Simulation summary

Compound & Symmetry & System & Functional & Remark & Result & measured \\
\hline
SrPdMnSi2 & F222, orthorhombic & - & DFT-PBEsol & - & a-axis length 5.869 Å; b 5.883 Å; lattice parameter c 10.22 Å; mass density 5.746 g/cc; mean nearest-neighbour distance 2.586 Å; average distance from Si to its 5 nearest neighbors 2.461 Å & - \\
Mo3Rh2Ni & P-6m2 & - & hybrid DFT (HSE06) & without LO-TO splitting & maximum zone-center phonon frequency (no LO-TO splitting) 248 1/cm & - \\
NaLiScMnSe4 & P2/m & - & PET-OMat-S (machine-learned potential) & - & mean atomic volume 21.5 Å^3/atom & - \\
ZnNi2Sb & Fm-3m, cubic & - & RPA@r²SCAN & - & formation energy -0.13 eV atom⁻¹ & - \\
Z-phase NbCrN & - & +2% uniaxial strain parallel to [001] & DFT-PBEsol & - & lowest optical-branch frequency at the BZ center (negative for an imaginary mode) 136.9 1/cm & - \\
BGa2As2Sb & P3m1, trigonal & - & SCAN & - & calculated band gap 0.89 eV & - \\
PdSe2Br6 & P-1, triclinic & at 2 gigapascals & r²SCAN+D3(BJ) & - & a-axis length 4.086 Å; b 7.324 Å; lattice parameter c 8.667 Å; mass density 5.035 g/cc; mean nearest-neighbour distance 2.368 Å; shortest Pd nearest-neighbour distance 2.407 Å & - \\
AgCuSb & F-43m, cubic & - & BEEF-vdW & - & mean atomic volume 20.7 Å^3/atom & - \\
half-Heusler ZrNiGe & F-43m & +3% biaxial strain in the (001) plane & DFT (LDA) & - & E_strained − E_unstrained 26.10 meV atom⁻¹; half-trace of the in-plane stress tensor (compression negative) 8.545 GPa & - \\
zinc monosulfide & P63mc, hexagonal & - & DFT (r2SCAN) & without LO-TO splitting & maximum zone-center phonon frequency (no LO-TO splitting) 342 1/cm & ZnS (F-43m): highest zone-centre phonon = 277 cm⁻¹ (Raman scattering at room temperature) \\
Ba2PbV6O18 & C222 & - & DFT (r2SCAN) & doubtful: the cell and its end members may not have kept one structure & mixing energy relative to BaV2O6 and PbV2O6 in the C222 structure 5.034 meV atom⁻¹ & - \\
ordered In0.4Al0.6P0.8Sb0.2 & R3m, rhombohedral & (11-20)-plane biaxial strain: +1% & DFT-PBEsol & - & E_strained − E_unstrained 2.077 meV atom⁻¹; half-trace of the in-plane stress tensor (compression negative) 1.377 GPa & - \\
ordered Ta0.5Nb0.5Cr2 & F-43m, cubic & - & hybrid DFT (HSE06) & - & calculated band gap 0.00 eV & - \\
BaSnTe & P-6m2 & - & N12 & - & formation energy -0.69 eV atom⁻¹ & - \\
Ti3Ga5 & Pmmm, orthorhombic & - & r²SCAN+SOC & - & mean atomic volume 15.4 Å^3/atom & - \\
Ta5Cr & C2/m & +2% uniaxial strain along [001] & DFT (r2SCAN) & - & longest Ta–X distance (X = first-shell neighbor) 3.527 Å; mean lateral strain ε_lat -0.679 % & - \\